| compound | symmetry | system | theory | remark | result | measured |
|---|---|---|---|---|---|---|
| scheelite lutetium orthovanadate | - | La-on-vanadium substitution, 12.5% La | DFT-r2SCAN | doubtful: the cell's symmetry or starting geometry may have kept it from a lower structure | maximum local spin moment 0.341 μ_B | - |
| trigonal magnesium vanadium iodide (Mg2VI6) | P-31m | - | rVV10 | - | maximum local spin moment 2.720 μ_B | - |
| monoclinic potassium ruthenium bromide (K2RuBr6) | C2/m | (001) facet, 11.8 Å film | DFT-HSE06 | - | maximum local spin moment 1.597 μ_B | - |
| orthorhombic calcium copper oxide (CaCu3O4) | Cmmm | - | BEEF-vdW | doubtful: the moment doesn't fit the electron count, so bands are partly filled on this k-mesh | maximum local spin moment 0.344 μ_B | - |
| orthorhombic cadmium mercury sulfide (CdHg2S3) | Cmc21 | Cu-on-Hg substitution, 1 in 12 | HISS | - | maximum local spin moment 0.504 μ_B | - |
| trigonal strontium manganese fluoride (SrMn2F6) | P-31m | (10-11) facet, 14.0 Å film | optB88-vdW | - | maximum local spin moment 4.614 μ_B | - |
| hexagonal intermetallic YbFe2(10-10) surface | P63/mmc | 4.3 Å film | DFT-PBEsol | - | maximum local spin moment 2.479 μ_B | - |
| MnAuO3 | P21/m | (100) surface, 17.8 Å film | DFT-HSE06 | not the ground state | maximum local spin moment 3.465 μ_B | - |
| tetragonal nickel cobaltite | I41/amd | - | DFT-HSE06 | - | maximum local spin moment 1.716 μ_B | - |
| Cs4RhO4 | C2/m | - | r2SCAN+D3(BJ)-ATM | - | maximum local spin moment 1.464 μ_B | - |
| trigonal barium rhodium bismuth oxide (Ba3Rh2BiO9) | P-3m1 | - | PBEsol+SOC | - | maximum local spin moment 0.842 μ_B; largest orbital moment magnitude on any atom 0.061 μ_B | - |
| tetragonal yttrium molybdenum oxide (YMoO4) | I41/amd | - | HISS | - | maximum local spin moment 0.543 μ_B | - |
| monoclinic calcium tungsten oxide | C2/c | Re-on-W substitution, 1 in 4 | r2SCAN+rVV10 | doubtful: the result may have an error that comes from the set-up or the analysis | maximum local spin moment 0.419 μ_B | - |
| trigonal CrCdO6I(11-20) surface | P312 | 5.1 Å film | DFT-PBEsol | not the ground state | maximum local spin moment 0.766 μ_B | - |
| V3GaO8 | P1 | Se substituting for O (site 6 of 8), 1 in 24 | rMS-RPBEl | doubtful: the cells may differ in a second way, such as a distortion that only some of them made, so their differences needn't come from the stated change | maximum local spin moment 1.277 μ_B | - |
| monoclinic NaLiMnBr2Cl2 | Pm | - | HLE16 | - | maximum local spin moment 4.655 μ_B | - |
| BaNi2V2O8 | R-3 | - | DFT-r2SCAN | - | maximum local spin moment 1.624 μ_B | ordered moment 1.55 μB (for Ni, 8 K, neutron powder diffraction) |
| rhombohedral indium nickel oxide (InNiO3) | R3c | - | vdW-DF2 | - | maximum local spin moment 0.819 μ_B | - |
| monoclinic Na3Mn2SbO6 | C2/m | - | SCAN+rVV10 | - | maximum local spin moment 4.499 μ_B | - |
| tetragonal intermetallic MgSc2Co(110) surface | P4/mmm | 6.6 Å film | WC | - | maximum local spin moment 0.000 μ_B | - |
| Mg2Si | Fm-3m | Se substituting for Si, 1 in 16 | PBEsol+D3(BJ) | - | maximum local spin moment 0.000 μ_B | - |
| monoclinic yttrium chromium manganese oxide (Y2CrMnO6) | P21/c | - | r2SCAN+rVV10 | not the ground state | maximum local spin moment 3.405 μ_B | - |
| CoPt5 | P-62m | (10-10) surface, 8.2 Å film | DFT-r2SCAN | - | maximum local spin moment 2.331 μ_B | - |
| Nb6MnAl | Pm-3 | neutral Al-on-Nb antisite, 32-atom cell | DFT-r2SCAN | doubtful | maximum local spin moment 2.922 μ_B | - |
| mcbirneyite (copper(II) orthovanadate) | - | - | PBEsol+U | - | maximum local spin moment 0.704 μ_B | - |
| tetragonal ScMnAsO | P4/nmm | neutral vacancy on the Mn sublattice, 32-atom cell | HISS | - | maximum local spin moment 4.372 μ_B | - |
| Ba2UMnS6 | Fm-3m | - | r2SCANh | - | maximum local spin moment 4.151 μ_B | - |
| GdAlO3 | Imma | - | Hartree-Fock | - | maximum local spin moment 7.005 μ_B | GdAlO3 (Pnma): ordered moment 6.1 μB (for Gd, below 0.83 of the Néel temperature, neutron diffraction) |
| monoclinic AgFeS2O8 | C2/m | - | DFT-r2SCAN | not the ground state | maximum local spin moment 4.078 μ_B | - |
| monoclinic strontium orthogermanate | P21/c | Bi-on-Sr substitution (8-fold site), 1 in 8 | DD-RSH-CAM | doubtful: differences from other cells or methods may come from unequal k-meshes, smearings or other settings | maximum local spin moment 0.203 μ_B | - |
| orthorhombic titanium vanadium oxide (Ti2VO6) | Pnnm | - | DFT-r2SCAN | - | maximum local spin moment 0.793 μ_B | - |
| TaTi2O6 | P-31m | (11-20) surface, 9.9 Å film | HSE12s | - | maximum local spin moment 0.726 μ_B | - |